DFT results

r²SCAN+rVV10, an upper bound run on K4CuIn5Se10 (space group P-1) finished: depth of the polar well = 0.0 meV per atom, barrier to reversing the polarisation = 0.0 meV per atom
DFT-r2SCAN run on ZrSnO4 (space group Pmn21) finished: shear modulus = 98 GPa, Young's modulus = 254 GPa
DFT-r2SCAN run on In₃Zn₂CdLi₃As₃P₃ (space group Pmm2) finished: volume = 21.2 Å³ per atom
DFT-r2SCAN run on La2YGa3Al2O12 (space group I41/acd), temperature: 300 finished: lattice thermal conductivity in its best direction at 300 K by the Boltzmann equation in r2SCAN = 7.47 W/(m K), mean lattice thermal conductivity with one isotope of each element at 300 K by the Boltzmann equation in r2SCAN = 6.87 W/(m K), share of the heat-carrying phonons' scattering that is by four-phonon collisions at 300 K by the Boltzmann equation in r2SCAN = 3.4 %, free path beyond which half of the heat is carried at 300 K by the Boltzmann equation in r2SCAN = 156.0 nm, lattice thermal conductivity along a at 300 K by the Boltzmann equation in r2SCAN = 6.56 W/(m K), lattice thermal conductivity along b at 300 K by the Boltzmann equation in r2SCAN = 6.56 W/(m K)
HSEsol run on alpha-CdP₂ finished: theoretical least direct gap = 2.39 eV, density = 4.24 g/cm³ [lab value: density 4.19 g/cm³ (α, single crystal, directly measured density); CdP2 (P43212): band gap 2.02 eV (single crystal, 293 K)]
DFT-r2SCAN run on Fe₄Ge (space group R3̄m) finished: largest atomic moment = 2.70 μB, magnetisation = 1.97 T, size of the spin polarisation at Fermi level = 10 %, lead of parallel spins over the best other order = 117 meV per magnetic atom
DFT-r2SCAN run on Sc3SiSe2 (space group P-3m1) finished: net magnetic moment = 0.00 μB per atom
r²SCAN+D4 run on SiB2C4SOClF27 (space group P1), (01-1) surface finished: surface energy = 0.06 J/m²
r²SCAN, from the Fermi surface run on CoTe₂ (space group Pnma) finished: mean plasma frequency = 2.26 eV
DFT-r2SCAN run on In₄AsSe₃ (110) surface (space group Pm3̄m) finished: surface energy = 0.35 J/m²
r²SCAN+rVV10 run on KYTe2 (space group R-3m) finished: volume = 35.0 Å³ per atom
DFT-r2SCAN run on AlMg₂Gd₃Si₂O₁₂ (space group I4₁/acd) finished: formation energy = -3.41 eV per atom
rev-vdW-DF2 run on Ge₂Te₃ (space group P3̄1m) finished: theoretical band gap = 0.00 eV
DFT-r2SCAN run on ScIn3S6 (space group R3) finished: volume = 22.1 Å³ per atom
Boltzmann equation in r²SCAN+rVV10 run on HfAs₂S₂ (space group P3̄m1) (remark: without scattering by electrons) finished: ratio of the lattice thermal conductivity in r2SCAN with dispersion forces at 300 K in the best direction to that in the worst = 22.9, lattice thermal conductivity in its worst direction at 300 K by the Boltzmann equation in r2SCAN = 1.39 W/(m K), mean lattice thermal conductivity at 300 K by the Boltzmann equation in r2SCAN = 21.61 W/(m K)
DFT-r2SCAN run on SnAlBeP₃ (space group Imm2) finished: net magnetic moment = 0.00 μB per atom